Formula & Symmetry & Functional & Result & lab value \\
\hline
tetragonal Fe8 Sn1 Zr3 & P$\bar{4}$m2 & r2SCAN, from the Fermi surface & mean plasma energy ħω_p 2.09 eV & - \\
monoclinic Be2 I7 Li3 & C2/m & r2SCAN+rVV10 & magnetic moment per atom 0.0 μB per atom & - \\
YHg3 & P63/mmc & r²SCAN & average volume per atom 23 Å^3/atom & volume 22.56 Å³/atom (diffraction) \\
K2CuAuI4 & Fmm2 & HSE & calculated direct band gap 3.54 eV; bandgap calculated with spin–orbit coupling (SOC) 3.17 eV & - \\